Simulation summary

| compound | space group | method | remark | formation energy [eV per atom] | experiment |
|---|---|---|---|---|---|
| rhombohedral Y2ZnPd3 | R-3m | PET-OMat-S (machine-learned potential) | - | -0.78 | - |
| tetragonal BeHgGe2P4 | I-4 | LDA | doubtful: it includes the strain energy of another functional's geometry | -0.12 | - |
| Rb2NaInF6 | I4/m | r²SCAN | doubtful | -3.02 | - |
| Ga4AlInAs2Sb4 | C2 | PET-OMAD-S (machine-learned potential) | - | -0.16 | - |
| tetragonal Cs2TlTaSe4 | I-42m | PBEsol | - | -0.93 | - |
| monoclinic Cd2Ge2AsP2Sb | C2 | HSE06 | doubtful: it includes the strain energy of another functional's geometry | -0.09 | - |
| trigonal Ir4S3OCl4 | P3m1 | r²SCAN+rVV10 | - | -0.55 | - |
| monoclinic Ag4SiGeSe6 | Cm | LDA | doubtful: it includes the strain energy of another functional's geometry | -0.10 | - |
| VZn3 | P63/mmc | PET-OMat-S (machine-learned potential) | - | 0.02 | - |
| orthorhombic strontium orthotitanate | Pbam | r²SCAN+rVV10 | - | -3.26 | Sr2TiO4 (I4/mmm): formation enthalpy -2288 kJ/mol (298 K, Kubaschewski's thermochemical tables) |
| orthorhombic KPbF3 | Pmmn | r²SCAN | - | -2.66 | - |
| rhombohedral calcium cyanamide | R-3m | optB88-vdW | doubtful: it includes the strain energy of another functional's geometry | -1.14 | formation enthalpy -84 kcal/mol (298 K) |
| trigonal ScPd2In2 | P-3m1 | HSE06 | - | -0.86 | - |
| AgZn2AlTe4 | I-42m | HSE06 | - | -0.55 | - |
| Cu2ZnSiO4 | C2/m | r²SCAN | - | -1.61 | - |
| monoclinic GaIn2SbTe6 | Pm | LDA | - | -0.21 | - |
| orthorhombic Ru5Rh3 | Amm2 | LDA | doubtful: it includes the strain energy of another functional's geometry | 0.02 | - |
| monoclinic SnTa2S4Se2 | C2/m | r²SCAN | doubtful: it includes the strain energy of another functional's geometry | -0.83 | - |
| monoclinic GaSc3Se3Te3 | Pm | rVV10 | - | -1.14 | - |
| tetragonal ordered Hf0.25Ti0.75Zn | I4/mmm | r²SCAN | - | -0.20 | - |
| rhombohedral Ag2PbSnCl6 | R3 | HSE06 | - | -0.90 | - |
| rhombohedral In3AlPAs3 | R3m | TM | - | -0.21 | - |
| tetragonal HfRu2Ga | P4/mmm | rSCAN | - | -0.67 | - |
| RuNiSi2 | P4mm | BLYP | - | -0.25 | - |
| hexagonal ScRhSi | P-62m | HSE06 | doubtful: it includes the strain energy of another functional's geometry | -1.26 | - |
| tetragonal BaInAlTe4 | P4/nbm | PET-MAD-S 1.6 (machine-learned potential) | - | -1.06 | - |
| monoclinic TaMo | C2/m | r²SCAN+SOC | doubtful: it includes the strain energy of another functional's geometry | -0.17 | - |
| Sc4SnC2Sb | P-6m2 | BEEF-vdW | - | -0.74 | - |
| hexagonal NbZrCGe | P-6m2 | rev-vdW-DF2 | - | -0.75 | - |
| orthorhombic W3Ta | Ama2 | PBEsol | - | 0.05 | - |
| tetragonal RuPdP | P4/nmm | r²SCAN+rVV10 | - | -0.51 | - |
| monoclinic Ba2CaB2SeS5 | Cm | HSE06 | - | -1.49 | - |